Computed values

Formula; Space group; System; Theory; Remark; Result; experiment
ZnMn; Pm-3m, cubic; (110) facet, film thickness 6.2 Å; DFT-PBEsol; -; "DOS within ~0.2 eV of E_F 0.871 states/eV per atom; spin polarization P close to the Fermi level -55.35 %; largest on-site spin moment 3.373 μB"; -
ScP; P6_3/mmc, hexagonal; (11-20) facet, film thickness 3.7 Å; DFT-PBE; doubtful: it includes the strain energy of another functional's geometry; surface energy γ 1.17 J m-2; -
Ni2PtCo2; R3m, rhombohedral; (11-20) facet, film thickness 6.4 Å; DFT-PBE; -; magnetic moment 1.09 μB per atom; -
Al2CO; P-6m2, hexagonal; (11-20) facet, film thickness 8.7 Å; DFT-PBEsol; -; electron affinity (EA) 3.00 eV; -
TaNb2N3; Cm; -; DFT-PBEsol; -; "unit-cell parameter a 7.649 angstrom; b 2.930 angstrom; unit cell dimension c 5.826 angstrom; ρ_calc 10.64 g/cm³; average nearest-neighbor distance 2.209 angstrom; interaxial angle β in the conventional cell 102.2 degrees"; -
Zn3Cd2S5; R3m, rhombohedral; (11-20) facet, film thickness 7.8 Å; PBEsol+D3(BJ); -; electron affinity (EA) 3.81 eV; -
Cd4PbSe5; Imm2, orthorhombic; Al at the Cd position (Al_Cd) (site 2 of 2), doped with 12.5% aluminum; RPBE; -; "theoretical largest gap near E_F 1.029 eV; theoretical ε(lowest unoccupied) − ε(highest occupied) 0.000 eV"; -
ZrN; -; film with its surfaces parallel to the (10-10) planes, slab thickness of about 8 Å; hybrid DFT (HSE06); doubtful: this k-mesh is coarse for a metal; vacuum work function 3.45 eV; -
TaSbO5; Pm, monoclinic; neutral interstitial H (H_i), calculated in a cell of 28 atoms; revPBE; -; "net spin magnetisation per cell 1 μB; largest on-site spin moment 0.877 μB"; -
TaW3N4; C2; -; DFT-PBE; -; "unit-cell parameter a 5.803 angstrom; b 10.02 angstrom; unit cell dimension c 2.893 angstrom"; -
BiSbSeTe2; C2/m; sheet, 1 layer; PBE+D3; -; ionisation energy 5.12 eV; -
PdTiSi2; P2_1/m, monoclinic; (010) facet, film thickness 7.0 Å; DFT-PBEsol; -; DOS within ~0.2 eV of E_F 0.619 states/eV per atom; -
GaS; P-6m2, hexagonal; 2D sheet, 2 monolayers; PBE+D3(BJ); -; ionisation energy 5.98 eV; GaS (P63/mmc): ionisation energy = 6.5 eV (ultraviolet photoemission in ultrahigh vacuum)
zinc-blende SiGe; F-43m, cubic; (110) facet, H-terminated 15.7 Å slab; DFT (r2SCAN); -; electron affinity (EA) 3.45 eV; -
α-Ga2O3; R-3c, rhombohedral; (10-11) facet, film thickness 6.2 Å; DFT-PBE; -; ionisation energy 7.84 eV; -
GaP; -; (110) facet, film thickness 15.4 Å; PBE+D3(BJ); -; ionisation energy 5.33 eV; ionisation energy = 6.01 eV ((110) face)